| Compound | Space group | System | expt. | Functional | Remark | Result |
|---|---|---|---|---|---|---|
| YInO3 | Pnma | - | - | DFT-HSE06 | - | a 5.780 Å; b-axis lattice constant 8.145 Å; unit-cell edge length c 5.471 Å; crystal density 6.491 g cm⁻³; mean nearest-neighbour (NN) spacing 2.162 Å; shortest interatomic distance 2.124 Å |
| CaRuO3 | No. 182 | indium substituting for calcium (InCa), 1-in-6 replacement | - | DFT-r2SCAN | - | a 5.443 Å; unit-cell edge length c 5.089 Å; mean dopant-site bond length (CN = 6) 2.238 Å; per-atom volume change ΔV/V0 -1.762 % |
| coesite (SiO2) | No. 15 | lithium substituting for silicon (LiSi) (site 1 of 2), 1-in-8 replacement | - | DFT-r2SCAN | - | a 7.649 Å; b-axis lattice constant 12.75 Å; unit-cell edge length c 7.575 Å; mean dopant-site bond length (CN = 4) 1.891 Å; per-atom volume change ΔV/V0 9.575 % |
| Sr2TiMoO6 | No. 123 | - | - | DFT-r2SCAN | - | a 5.582 Å; unit-cell edge length c 3.923 Å; crystal density 5.639 g cm⁻³; mean nearest-neighbour (NN) spacing 2.127 Å; average distance d_avg from Mo to the 6 nearest atoms 1.975 Å |
| LaScZn4 | No. 216 | yttrium substituting for scandium (YSc), 1-in-4 replacement | - | DFT-PBEsol | - | a 7.620 Å; mean dopant-site bond length (CN = 16) 3.213 Å; per-atom volume change ΔV/V0 1.367 % |
| MoB3 | No. 166 | - | - | DFT-r2SCAN | - | a 5.206 Å; unit-cell edge length c 9.350 Å |
| Rb2SnAs2 | No. 72 | - | a = 7.454, b = 13.974, c = 6.942 Å (diffraction, on the paper's own axes) | DFT-r2SCAN | - | a 7.502 Å; b-axis lattice constant 14.13 Å; unit-cell edge length c 6.958 Å |
| ZrNiCuAl | No. 164 | mercury substituting for aluminum (HgAl) (next to 6 Ni), 1-in-8 replacement | - | DFT-r2SCAN | - | a 4.169 Å; unit-cell edge length c 8.010 Å; mean dopant-site bond length (CN = 6) 2.598 Å; per-atom volume change ΔV/V0 1.250 % |
| Ca2Ru2O7 | No. 141 | - | - | DFT-r2SCAN | - | a 7.199 Å; unit-cell edge length c 10.18 Å |
| Cd4S3Te | P-4m2 | P substituting for S (site 2 of 2), 1 in 12 | - | DFT-r2SCAN | - | a 4.253 Å; unit-cell edge length c 12.22 Å; mean dopant-site bond length (CN = 4) 2.490 Å; per-atom volume change ΔV/V0 0.040 % |
| Rb3Na2AuSb2 | No. 166 | tin substituting for antimony (SnSb), 1-in-8 replacement | - | DFT-r2SCAN | - | a 5.813 Å; unit-cell edge length c 28.38 Å; mean dopant–nearest-neighbour distance 2.666 Å; per-atom volume change ΔV/V0 0.671 % |
| D88 Zr5Si3 | - | tantalum substituting for zirconium (TaZr) (8-fold site), 1-in-20 replacement | - | DFT-r2SCAN | - | a 7.970 Å; unit-cell edge length c 5.552 Å; mean dopant-site bond length (CN = 8) 2.772 Å; per-atom volume change ΔV/V0 -0.988 % |
| Ag2CdSnS2Se2 | No. 5 | phosphorus substituting for selenium (PSe), 1-in-8 replacement | - | DFT-r2SCAN | - | a 13.50 Å; b-axis lattice constant 5.817 Å; unit-cell edge length c 5.839 Å; mean dopant-site bond length (CN = 4) 2.459 Å; per-atom volume change ΔV/V0 -1.098 % |
| BaRhB | No. 129 | - | - | DFT-r2SCAN | - | a 3.916 Å; unit-cell edge length c 9.816 Å; crystal density 5.540 g cm⁻³; mean nearest-neighbour (NN) spacing 2.538 Å; shortest interatomic distance 2.121 Å |
| Sc6SiSe3S2 | C2/m | In substituting for Sc (site 2 of 2), 1 in 18 | - | DFT-r2SCAN | - | a 6.623 Å; b-axis lattice constant 11.43 Å; unit-cell edge length c 6.689 Å; mean dopant-site bond length (CN = 6) 2.814 Å; per-atom volume change ΔV/V0 1.894 % |
| WAs | No. 63 | - | - | DFT-r2SCAN | - | a 3.265 Å; b-axis lattice constant 9.012 Å; unit-cell edge length c 12.94 Å; crystal density 13.55 g cm⁻³; mean nearest-neighbour (NN) spacing 2.574 Å; average distance d_avg from W to the 5 nearest atoms 2.596 Å |
| HfS3 | No. 11 | cadmium substituting for sulfur (CdS) (site 3 of 3), 1-in-24 replacement | - | r2SCAN+D3(BJ) | - | a 5.097 Å; b-axis lattice constant 3.566 Å; unit-cell edge length c 8.952 Å; mean dopant-site bond length (CN = 4) 2.838 Å; per-atom volume change ΔV/V0 -1.098 % |
| Ag3CuF8 | R-3m | - | - | DFT-r2SCAN | - | a 7.429 Å; unit-cell edge length c 9.521 Å |
| La2W3O12 | C2/c | Pb substituting for W (4-fold site), 1 in 6 | - | DFT-r2SCAN | - | a 8.015 Å; b-axis lattice constant 11.85 Å; unit-cell edge length c 11.63 Å; mean dopant-site bond length (CN = 4) 2.086 Å; per-atom volume change ΔV/V0 1.557 % |
| CdO | No. 160 | fluorine substituting for oxygen (FO) (site 1 of 3), 1-in-12 replacement | - | DFT-r2SCAN | - | a 3.633 Å; unit-cell edge length c 26.05 Å; mean dopant-site bond length (CN = 4) 2.354 Å; per-atom volume change ΔV/V0 1.527 % |
| Hf2Zr2SSe7 | No. 156 | tellurium substituting for selenium (TeSe) (site 2 of 7), 1-in-28 replacement | - | r2SCAN+D3(BJ) | - | a 3.761 Å; unit-cell edge length c 24.71 Å; mean dopant-site bond length (CN = 3) 2.899 Å; per-atom volume change ΔV/V0 0.789 % |
| Ta2Si | No. 140 | manganese substituting for silicon (MnSi), 1-in-8 replacement | - | DFT-r2SCAN | - | a 6.179 Å; unit-cell edge length c 5.032 Å; mean dopant-site bond length (CN = 10) 2.568 Å; per-atom volume change ΔV/V0 0.015 % |
| WTi2VC4 | No. 2 | - | - | DFT-r2SCAN | - | a 3.026 Å; b-axis lattice constant 5.235 Å; unit-cell edge length c 5.273 Å |
| Ba4HfO6 | R-3c | La substituting for Ba (6-fold site), 1 in 16 | - | DFT-r2SCAN | - | a 10.44 Å; unit-cell edge length c 12.77 Å; mean dopant-site bond length (CN = 6) 2.444 Å; per-atom volume change ΔV/V0 -0.039 % |
| NbRu2Al | Fm-3m | Au substituting for Nb, 1 in 8 | - | DFT-r2SCAN | - | a 6.152 Å; mean dopant-site bond length (CN = 8) 2.684 Å; per-atom volume change ΔV/V0 -0.102 % |
| Al2CO | No. 122 | fluorine substituting for oxygen (FO), 1-in-8 replacement | - | DFT-r2SCAN | - | a 4.429 Å; unit-cell edge length c 9.229 Å; mean dopant-site bond length (CN = 4) 2.150 Å; per-atom volume change ΔV/V0 1.559 % |
| GeSi5C2 | P3m1 | N substituting for C (next to 4 Si), 1 in 8 | - | DFT-r2SCAN | - | a 3.443 Å; unit-cell edge length c 11.77 Å; mean dopant-site bond length (CN = 4) 2.052 Å; per-atom volume change ΔV/V0 0.343 % |
| Ti6ZnGa | No. 200 | aluminum substituting for gallium (AlGa), 1-in-4 replacement | - | DFT-r2SCAN | - | a 5.049 Å; mean dopant-site bond length (CN = 12) 2.835 Å; per-atom volume change ΔV/V0 0.398 % |
| PdSbF6 | Fm-3m | Bi substituting for Sb, 1 in 4 | - | DFT-r2SCAN | - | a 8.478 Å; mean dopant-site bond length (CN = 6) 2.245 Å; per-atom volume change ΔV/V0 1.277 % |
| MnCoFe6Pd2Ni2 | No. 6 | - | - | DFT-PBEsol | doubtful | a 4.422 Å; b-axis lattice constant 2.546 Å; unit-cell edge length c 12.38 Å; crystal density 9.281 g cm⁻³; mean nearest-neighbour (NN) spacing 2.477 Å; β (conventional cell) 90.25 ° |
| beta-LiFePO4 | - | chromium substituting for iron (CrFe), 1-in-4 replacement | - | DFT-r2SCAN | - | a 5.622 Å; b-axis lattice constant 8.225 Å; unit-cell edge length c 6.098 Å; mean dopant-site bond length (CN = 6) 2.168 Å; per-atom volume change ΔV/V0 0.007 % |
| CaAl2O4 | P21/m | - | a = 5.556, b = 3.763, c = 7.056 Å (on the paper's own axes) | DFT-HSE06 | - | a 5.553 Å; b-axis lattice constant 3.766 Å; unit-cell edge length c 7.057 Å; β (conventional cell) 101.4 ° |